Simulation summary

orthorhombic BaSrF₂Cl₂ (Imma), under uniaxial strain of +1.5% in the [001] direction, other dimensions fixed by r2SCAN → mean electron effective mass 0.57 m_e
orthorhombic CoFe₇B₄ (Cmm2) by PET-OMat-S (machine-learned potential) → formation energy -0.30 eV/atom
AuAlO2 (R-3m) by PBEsol → volume 11.1 Å³/atom
L11 PtCu (R-3m), ε_biax = +0.5% in the (0001) plane by r2SCAN (remark: doubtful) → density of states within about 0.2 eV of the Fermi level 0.396 states/eV per atom
8H-ZnS (P63mc), +2% uniaxial strain along [0001], other dimensions held by SevenNet-l3i5 (machine-learned potential) → energy relative to the unstrained cell 3.093 meV/atom, uniaxial stress, positive in tension 2.417 GPa
Mn2RhNiAs2 (Pm) by PBE → volume 14.1 Å³/atom
orthorhombic Sc₂InN₃ (Immm) by r2SCAN → static dielectric constant 41.2
tetragonal ZrNiSi₂ (P4/mmm), in the unit cell of TiNiSi₂ by PBEsol → mean distance to the nearest neighbour 2.571 Å, mean distance from the Zr site to its 12 nearest neighbours 2.603 Å
trigonal GaAlNAs (P3m1), in the unit cell of GaAlNP by PBEsol → mean distance to the nearest neighbour 2.045 Å, mean distance from the As site to its 4 nearest neighbours 2.315 Å
La2Ni2I (P-6m2), -2.25% biaxial strain in the (11-20) plane, other dimensions held by MACE-MPA-0 (machine-learned potential) → energy relative to the unstrained cell 7.718 meV/atom, mean in-plane stress, positive in tension -2.205 GPa
orthorhombic Ti₂ZnSn (Pmmm) by PBEsol → transverse speed of sound in a polycrystal 2.985 km/s, elastic Debye temperature 387.2 K
trigonal Al₄Se₃S (P3m1) by PBE+D3(BJ) → elastic constant C13 10.08 GPa, elastic constant C33 35.44 GPa, elastic constant C44 8.90 GPa
tetragonal CoIn₃ (P4₂/mnm), ε_biax = +0.75% in the (001) plane by PBEsol → lattice constant a 6.820 Å, lattice constant c 6.954 Å, density 8.283 g/cm³, mean distance to the nearest neighbour 2.593 Å, shortest distance from Co to its first shell of neighbours 2.593 Å, longest distance from Co to its first shell of neighbours 2.907 Å; vs observed: unstrained CoIn3 (P42/mnm): a = 6.834, c = 7.092 Å (diffraction)
trigonal Ba₆IrMn₅O₁₈ (P3m1) by r2SCAN → largest spin moment on one atom 3.630 μB
monoclinic In₂GeSiO₇ (Cm) by SevenNet-0 (machine-learned potential) (remark: without LO-TO splitting) → highest zone-center phonon frequency 1033 cm-1
orthorhombic WMoO₆ (Pmma), ε_biax = -1% in the (100) plane by PBE (remark: doubtful: the gap is so narrow that the bands may be inverted) → mean electron effective mass 0.23 m_e